First-principles data

According to DFT-PBEsol, HfZrN2 [P4/mmm] (+1.6% isotropic strain within the (001) plane) has an average DOS within approximately ±0.2 eV of the Fermi level of 0.316 states/eV per atom, a mean Fermi speed of 9.947 10⁵ m/s, a strain energy per atom of 10.92 meV per atom and a half-trace of the in-plane stress tensor (compression negative) of 9.421 GPa.
At the MS2 level, In2BSb3 [P-3m1] (+2% isotropic strain within the (11-20) plane) shows an average DOS within approximately ±0.2 eV of the Fermi level of 0.442 states/eV per atom.
In experiments on HfN (Fm-3m), the plasma energy is 8.09 eV (film, 295 K, Drude-Lorentz fit to published optical spectra). At the DFT (LDA) level, rock-salt hafnium nitride [Fm-3m] (pressurized to 3 GPa) shows an average DOS within approximately ±0.2 eV of the Fermi level of 0.288 states/eV per atom, a mean Fermi speed of 11.40 10⁵ m/s, an orientationally averaged unscreened plasma frequency of 9.570 eV and a directionally averaged resistivity–mean free path product of 6.354 10⁻¹⁶ Ω m².
According to DFT-PBE, NiAuMg2 [P4/mmm] (+1% biaxial strain in the (110) plane, other dimensions held) has an average DOS within approximately ±0.2 eV of the Fermi level of 0.469 states/eV per atom, a mean Fermi speed of 6.651 10⁵ m/s, a strain energy per atom of 1.816 meV per atom and a half-trace of the in-plane stress tensor (compression negative) of 1.685 GPa.
At the DFT-PBE level, MgCuF4 [Cmmm] shows an average DOS within approximately ±0.2 eV of the Fermi level of 0.521 states/eV per atom, a spin polarization ratio near the Fermi energy of -100 % and a highest spin magnetic moment among all atomic sites of 0.754 μ_B.
At the DFT-r2SCAN level, FeB-type titanium monosilicide (uniaxial [001] strain of +2%) shows an average DOS within approximately ±0.2 eV of the Fermi level of 0.292 states/eV per atom, a strain energy per atom of 5.040 meV per atom and a uniaxial normal stress (compression negative) of 5.489 GPa.
According to LAK, MoReP2Cl2 [P-6m2] (pressurized to 4 GPa) has an average DOS within approximately ±0.2 eV of the Fermi level of 0.650 states/eV per atom.
According to DFT-r2SCAN, Ce2GaSb4As [I4mm] (-1.2% biaxial strain in the (001) plane) has an average DOS within approximately ±0.2 eV of the Fermi level of 0.925 states/eV per atom, a strain energy per atom of 2.855 meV per atom and a half-trace of the in-plane stress tensor (compression negative) of -1.257 GPa.
According to DFT-r2SCAN, WSbBi [Pmn21] has an average DOS within approximately ±0.2 eV of the Fermi level of 0.489 states/eV per atom.
At the rev-vdW-DF2 level, Pb2CuZnO4 [P4/mmm] (on the lattice of Pb2CuCdO4) shows an average DOS within approximately ±0.2 eV of the Fermi level of 0.099 states/eV per atom.
According to rev-vdW-DF2, cobalt monoboride [Pnma] (-2.25% isotropic strain within the (001) plane) (remark: doubtful) has an average DOS within approximately ±0.2 eV of the Fermi level of 0.134 states/eV per atom.
According to DFT-PBE, TiHfSiGe [Pmmm] (using the TiNbSiGe cell parameters) has an average DOS within approximately ±0.2 eV of the Fermi level of 0.556 states/eV per atom.
According to rVV10, AlB2-type molybdenum diboride has an average DOS within approximately ±0.2 eV of the Fermi level of 0.502 states/eV per atom and a mean Fermi speed of 6.406 10⁵ m/s.
At the LDA (VWN) level, LaNiGa2 [Cmmm] shows an average DOS within approximately ±0.2 eV of the Fermi level of 0.732 states/eV per atom.
According to r²SCAN+rVV10, NbIr3 [Pm-3m] has an average DOS within approximately ±0.2 eV of the Fermi level of 0.338 states/eV per atom, a mean Fermi speed of 6.593 10⁵ m/s, a G_VRH of 228.7 GPa, an E_Hill of 562.8 GPa, a C11 of 581.1 GPa and a C12 of 231.9 GPa.
At the DFT-PBE level, GeSiCSn [Pmm2] shows an average DOS within approximately ±0.2 eV of the Fermi level of 0.318 states/eV per atom and a mean Fermi speed of 7.645 10⁵ m/s.
According to DFT-r2SCAN, MnFe4Co2Ni3 [P4mm] has an average DOS within approximately ±0.2 eV of the Fermi level of 0.683 states/eV per atom, a spin polarization ratio near the Fermi energy of -55.15 % and a highest spin magnetic moment among all atomic sites of 3.326 μ_B.
According to AM05, TaAl2 [P6222] (pressurized to 16 GPa) has an average DOS within approximately ±0.2 eV of the Fermi level of 0.666 states/eV per atom.
According to DFT-PBE, EuAl2Si2 [P-3m1] (+1% uniaxial strain along [0001]) (remark: doubtful) has an average DOS within approximately ±0.2 eV of the Fermi level of 0.619 states/eV per atom and a spin polarization ratio near the Fermi energy of 77.11 %.
According to BLYP, L12 TaCo3 [Pm-3m] (+1.5% biaxial strain in the (110) plane, other dimensions held) has an average DOS within approximately ±0.2 eV of the Fermi level of 1.087 states/eV per atom, a mean Fermi speed of 2.360 10⁵ m/s, a strain energy per atom of 8.909 meV per atom and a half-trace of the in-plane stress tensor (compression negative) of 7.262 GPa.
According to DFT-PBEsol, PbBeS2 [R-3m] has an average DOS within approximately ±0.2 eV of the Fermi level of 0.090 states/eV per atom.
According to DFT-PBE, MnPdCoPt5 [Pmm2] has an average DOS within approximately ±0.2 eV of the Fermi level of 1.187 states/eV per atom, a spin polarization ratio near the Fermi energy of -6.15 % and a highest spin magnetic moment among all atomic sites of 3.477 μ_B.
At the vdW-DF-cx level, zinc germanium nitride [P-6m2] (pressurized to 1 GPa) shows an average DOS within approximately ±0.2 eV of the Fermi level of 0.384 states/eV per atom.
At the DFT (LDA) level, In3NTe3 [P-62m] (using the Sc3NTe3 cell parameters) shows an average DOS within approximately ±0.2 eV of the Fermi level of 0.523 states/eV per atom.